We ran HSE06+D3(BJ) on ordered NbSe0.75S1.25 (No. 8) and found that its cell volume per atom is 18.6 Å³ per atom.

When cubic Laves phase NbCr2 is calculated with HISS+SOC, the electronic density of states near the Fermi level (within about 0.2 eV) is 0.558 states/eV per atom.

When PdGe (Pnma) is measured, the resistivity is 13 μΩ cm (grown by annealing Pd film on undoped Ge(001)). We ran PBEsol on palladium monogermanide (PdGe) (No. 129) and found that its phonon-limited basal-plane resistivity at 300 K is 12.78 μΩ cm, its c-axis ρ_e-ph at 300 K is 7.210 μΩ cm, its electron-phonon coupling constant λ is 0.258 and its mean free path of electrons at 300 K is 17.27 nm.

Measurements on GeS2 (amorphous) find an optical gap of 3.2 eV (298 K, approximate). When GeS2 (P42/nmc) is calculated with mTASK, the theoretical band gap is 2.59 eV.

When Ba2NiAgAs2 (No. 187) is calculated with PBEsol, the cell volume per atom is 25.1 Å³ per atom.

We ran PET-MAD-S 1.6 (machine-learned potential) on ScZn2 (No. 227) and found that its elastic-constant Debye temperature T_D is 373.1 K.

We ran r2SCAN on Pt2Pd2In (Immm) and found that its electronic density of states near the Fermi level (within about 0.2 eV) is 0.750 states/eV per atom.

We ran HSE06 on ordered Ga0.5Al0.5P0.5Sb0.5 (No. 24) and found that its cell volume per atom is 24.5 Å³ per atom.

When ordered RaSr0.5Ca0.5Br4 (No. 12) is calculated with HSE06, the effective mass of electrons is 0.31 m_0.

Experiment gives unstrained HgS (P3121) a band gap of 2.1 eV (red form). We ran DD-r2SCANH on cinnabar (mercuric sulfide) (No. 154) (-4.5% (10-10) biaxial strain) and found that its theoretical smallest direct gap is 2.148 eV.

When ZnCd4In2S8 (I-4m2) is calculated with r2SCAN, the direction-averaged optical dielectric constant is 5.508 and the n_∞ (orientational average) is 2.347.

We ran HISS on NiAs-type PtSn (P63/mmc) (-1.5% biaxial strain in the (0001) plane) (remark: without LO-TO splitting) and found that its top zone-centre optical mode is 195 cm-1.

When GaBr2I (No. 2) (2 GPa) is calculated with HSE06+D3(BJ), the lowest zone-centre optic mode frequency (negative when imaginary) is 40.82 cm-1.

When Lu6In2O (No. 225) is calculated with r2SCAN (remark: doubtful: the result may have an error that comes from the set-up or the analysis), the lowest zone-centre optic mode frequency (negative when imaginary) is 57.72 cm-1 and the coefficient of linear expansion at 300 K averaged over the three principal axes is 11.66 ppm/K.

As measured, Br (Cmce) has a volume of 33.99 Å³/atom (250 K, diffraction). When bromine (Br) (No. 14) is calculated with LDA, the cell volume per atom is 28.0 Å³ per atom.

We ran rev-vdW-DF2 on CaIrSn (No. 129) (6 GPa) and found that its electronic density of states near the Fermi level (within about 0.2 eV) is 0.479 states/eV per atom.